Calculated properties

Calculations on gaseous WS2 (name: tungsten disulfide) with B2GP-PLYP-D3(BJ)//ωB97X-D3(BJ) (remark: not checked against measurements; spin-contaminated) yield an anion vertical detachment energy of 2.95 eV. Calculations on the Fe(NO)₂ + CO dissociation channel of the isolated Fe(CO)(NO)₂ molecule with r2SCAN-D4//ωB97X-D3(BJ) (remark: not checked against measurements) yield a bond dissociation energy at 0 K of 1.76 eV. With LDA, we obtain for t-phase ZrO₂ (P42/nmc) with 6.25% Co (cation-site basis) and 3.12% compensating O vacancies (O-site basis) (stress-free, one quasi-random Zr30Co2O62 cell) (remark: the same calculation in r2SCAN+rVV10 missed its lab check) a mean static permittivity (at fixed strain) of 37.5, a lowest principal static permittivity (at fixed strain) of 22.1, a middle principal static permittivity (at fixed strain) of 43.6 and a highest principal static permittivity (at fixed strain) of 46.8. With LAK on r2SCAN geometries, we obtain for the O atom (of those within 4 Å) whose 1s level changes most at interstitial H (charge -1) in amorphous multicomponent oxide with In, Ga and Zn cations in a mole ratio of 2:2:1 (remark: such values missed their lab check; a learned potential made the glass; some sites aren't minima in HSE06; some sites include a lasting rearrangement of the glass; most sites probably have a lower form) a size of the quadrupole coupling C_Q of ¹⁷O (mean over 32 sites) of 3.79 MHz, a size of the quadrupole coupling C_Q of ¹⁷O (lowest of 32 sites) of 1.23 MHz, a size of the quadrupole coupling C_Q of ¹⁷O (highest of 32 sites) of 5.79 MHz, a scatter (1σ) of the size of the quadrupole coupling C_Q of ¹⁷O (over 32 sites) of 1.33 MHz, a size of the quadrupole coupling C_Q of ¹⁷O (mean over the 3 sites where it's bonded to 2 In and 1 Ga) of 4.61 MHz and a size of the quadrupole coupling C_Q of ¹⁷O (mean over the 3 sites where it's bonded to 3 In) of 4.61 MHz. With r2SCAN, we obtain for an In atom (bonded to 5 O at 2.08 to 2.32 Å) in amorphous In-Ga-Zn oxide (In:Ga:Zn = 10:1:1) (defect-free, quenched sample 2) (remark: such values missed their lab check, which had only other elements; a learned potential made the glass) a quadrupole coupling C_Q of ¹¹⁵In of 352 MHz and a field-gradient asymmetry η of 0.76. Calculations on an O atom (bonded to 3 In and 1 Zn; 3.12 Å from the defect) at an O vacancy (charge 0; the missing O was bonded to 2 In and 1 Zn; nearest metals In at 1.7 Å, Zn at 1.7 Å, In at 1.8 Å, Zn at 3.4 Å and Zn at 3.5 Å) in amorphous In-Zn-O with In:Zn = 1:1 with r2SCAN (remark: such values missed their lab check; a learned potential made the glass; the sign means little, as η is near 1) yield a quadrupole coupling C_Q of ¹⁷O of -2.16 MHz and a field-gradient asymmetry η of 0.96. With LAK with a full core hole on r2SCAN geometries, we obtain for an O atom (of a hydroxyl; neighbours Ga at 1.95 Å (which has 5 O), Ga at 1.96 Å (5 O); H at 0.975 Å; 0.98 Å from the defect) at interstitial H (charge +1; as a hydroxyl; nearest metals Ga at 2.3 Å, Ga at 2.4 Å, Ga at 2.5 Å, Ga at 2.7 Å and Ga at 3.1 Å) in Ga₂O₃ in the amorphous phase (1 eV broadening, energy scale calibrated to ZnO's measured peak) (remark: not checked against measurements; a learned potential made the glass) a peak cross-section of the O K-edge absorption (1st of 2 peaks) of 1.24 Mb and a peak cross-section of the O K-edge absorption (2nd of 2 peaks) of 1.40 Mb. Calculations on one Ti atom on free-standing monolayer GaS with one S vacancy in the upper face (at the transition state for passing through) with r2SCAN+rVV10 yield a deformation energy of the sheet of 2.81 eV. Calculations on the reaction HCl + Si(NH₂)(NHSiH₃)₃ → NH₃ + SiCl(NHSiH₃)₃ in aqueous solution (undissociated molecules at 1 mol/L in pure water, no explicit solvent) with DLPNO-CCSD(T)/CBS//B3LYP-D4 plus ωB97M-V/SMD solvation (remark: checked against only a few measurements) yield a Gibbs energy of reaction at 25 °C of -49.0 kJ/mol. With r2SCAN, we obtain for CuAu-type IrNb (remark: the lattice has imaginary phonons at 295 K in one or more functionals) a lattice constant a of 2.8623 Å and a lattice constant c of 3.868 Å. Measurements on it find a = 2.85, c = 3.861 Å (diffraction). With a collision-limit estimate on r2SCAN-D4//PBE0-D3(BJ), we obtain for the gas-phase reaction Sn(OH)3 → Sn(OH)2 + OH (remark: not checked against measurements) a log10 of an upper bound on the high-pressure rate constant in s⁻¹ (200 °C) of -4.1, a log10 of an upper bound on the high-pressure rate constant in s⁻¹ (300 °C) of -0.5 and a log10 of an upper bound on the high-pressure rate constant in s⁻¹ (400 °C) of 2.0. Calculations on a Zn atom (with a share of the trapped electrons; neighbours O at 2.01, 2.02, 2.20 and 2.35 Å; nearest metal Zn at 2.38 Å; 4.31 Å from the defect) at interstitial H (charge -1; as a hydroxyl; nearest metals Zn at 2.5 Å, Ga at 2.7 Å, Zn at 2.7 Å, In at 2.8 Å and Zn at 2.8 Å) in amorphous InGaZnO4 with LAK on r2SCAN geometries (remark: such values missed their lab check; a learned potential made the glass; metals trap two of the electrons, and in HSE06 such forms are almost never as stable as charge +1; includes a lasting rearrangement of the glass) yield a quadrupole coupling C_Q of ⁶⁷Zn of 16.9 MHz and a field-gradient asymmetry η of 0.25. Calculations on the reaction HfCp(NMe2)3 → Hf(C5H5)(NMe2)2* + NMe2* (HfCp(NMe2)3 = (cyclopentadienyl)tris(dimethylamido)hafnium) at a full inhibitor layer of butylamine (bound by BuNH2 → C4H10N* + ½ H2; 6.1 per nm²) on clean copper (111) surface (1.48 nm² cell, gas at 10 Pa) with transition-state theory on rev-vdW-DF2//r2SCAN+rVV10 (remark: not checked against measurements; a surface atom is drawn up, over an unknown barrier; an inhibitor lifts off the surface, over an unknown barrier; from a constrained structure, not a true saddle; includes a rearrangement of the surface; the final products' energy is unknown; with estimated vibrations) yield a log10 of the net rate per site in s⁻¹, ignoring competing reactions (150 °C) of -32.6, a log10 of the net rate per site in s⁻¹, ignoring competing reactions (250 °C) of -27.4 and a log10 of the net rate per site in s⁻¹, ignoring competing reactions (350 °C) of -23.9. Calculations on interstitial H near the interface of SiO2 on Si(001) under 1.5% biaxial compression (0.5 Å into the amorphous SiO2 from interface 1, bonded to 1 Si at charge +1, bonded to 1 Si at charge -1) with HSE06 (remark: one site in one model; one charge is only metastable; a lower state of another sort isn't counted; this method missed its lab check) yield a transition level above valence band of Si (+1/-1) of 1.33 eV, a transition level below conduction band of Si (+1/-1) of -0.39 eV, a transition level above valence band of amorphous SiO2 (+1/-1) of 4.90 eV and a transition level below conduction band of amorphous SiO2 (+1/-1) of 2.57 eV. With r2SCAN, we obtain for a pair made of substitutional Ti on the Hf site and a H interstitial in monoclinic hafnium oxide (charge +1) (remark: such values missed their lab check) an initial-state O 1s binding-energy shift from the perfect crystal (one atom 5.2 Å from the defect's centre) of 0.36 eV. With scalar-relativistic r2SCAN, we obtain for an isolated pair of neutral Cr and Zn atoms (lowest electronic state found, positive if the Zn end is positive) a dipole moment (0.6 Å apart) of -2.56 D, a dipole moment (0.7 Å apart) of -3.35 D, a dipole moment (0.8 Å apart) of -3.97 D, a dipole moment (0.9 Å apart) of -4.40 D, a dipole moment (1 Å apart) of -4.34 D and a dipole moment (1.1 Å apart) of -4.49 D.